Computed values

[r2SCAN+rVV10] potassium metaniobate (space group P4mm): E_f = -2.83 eV per atom [experimental value: KNbO3 (orthorhombic perovskite, Amm2): formation enthalpy = -1336 kJ/mol (powder, 298 K, oxide melt solution calorimetry with thermochemical cycle)]
[r2SCAN+rVV10] rhenium(IV) chloride (space group P2/m): E_f = -0.84 eV per atom